In₄NP₂Sb (P3m1), P3m1 ordered phase, 30% dissimilar pairs by MACE-MPA-0 (machine-learned potential) => volume per atom 26 Å3/atom
NiPbCl₆ (R3̄) by r²SCAN => volume per atom 24 Å3/atom
V₅AlC₂ (P6̄m2) by GGA-PBEsol => volume per atom 12 Å3/atom
Re₂Ti₂S₃Te₅ (P3m1) by rVV10 => volume per atom 24 Å3/atom
NbMo₃CN₃ (P3m1), (0001) plane strained biaxially by +2.4% by GGA-PBEsol => volume per atom 10 Å3/atom
Ta₂Au₃ (I4/mmm) by r2SCAN-L => volume per atom 18 Å3/atom
Cr2Co5Ni (I4/mmm) by GGA-PBEsol (remark: doubtful) => volume per atom 10 Å3/atom
L12 Fe₃Ge, -1% uniaxial deformation along [001] by GGA-PBEsol => volume per atom 11 Å3/atom [experiment: unstrained Fe3Ge (P63/mmc): volume = 12.21 Å³/atom (diffraction)]
HfTi₂SnS₈ (P3m1), at 1 GPa by r2SCAN+D3(BJ) => volume per atom 21 Å3/atom
Y₂Zn₁₇ (R3̄m), (0001) plane strained biaxially by -1.2% by BEEF-vdW => volume per atom 16 Å3/atom [experiment: unstrained Y2Zn17 (R-3m): volume = 16.07 Å³/atom (diffraction)]
PuPd₂Si₂ (I4/mmm), (110) plane strained biaxially by +1.6% by GGA-PBEsol => volume per atom 17 Å3/atom
Ga₂Al₄AsSb₅ (P3m1) by r²SCAN => volume per atom 28 Å3/atom
Hf₂PtGe (P2₁/m), (001) plane strained biaxially by +1% by PET-OMat-S (machine-learned potential) => volume per atom 19 Å3/atom
La₂RhIn₄Ge₂ (I4/mmm) by r²SCAN => volume per atom 24 Å3/atom
SiCP₂ (Pmn2₁) by GGA-PBEsol => volume per atom 14 Å3/atom
W₃Ta₂MoAl₂ (Pm) by HSE => volume per atom 16 Å3/atom